Computed values

According to r2SCAN, ordered Hf0.5Zr0.5SiO4 (space group I-4m2) has a calculated widest band gap in the vicinity of the Fermi level of 5.233 eV and a calculated E_gap (HOMO-LUMO) of 5.233 eV.
According to PBEsol, a neutral In antisite on the Al site in ordered Sc0.25In0.5Al0.25N (space group Cmmm) (cell size N_atoms = 32) has a calculated widest band gap in the vicinity of the Fermi level of 1.049 eV and a calculated E_gap (HOMO-LUMO) of 1.049 eV.
According to HSE06@PBE, a neutral O vacancy (site 2 of 2) in GaAl3O6 (space group R3) (40-atom cell) has a calculated widest band gap in the vicinity of the Fermi level of 4.043 eV and a calculated E_gap (HOMO-LUMO) of 4.043 eV. Experiment gives GaAl3O6 (alloy, R-3c) a band gap of 7.88 eV (film, XPS energy-loss onset).
According to HSE06@PBE, a neutral Se monovacancy (site 6 of 7) in ordered GaSe0.875S0.125 (space group P1) (cell size N_atoms = 32) (remark: doubtful) has a calculated widest band gap in the vicinity of the Fermi level of 0.683 eV.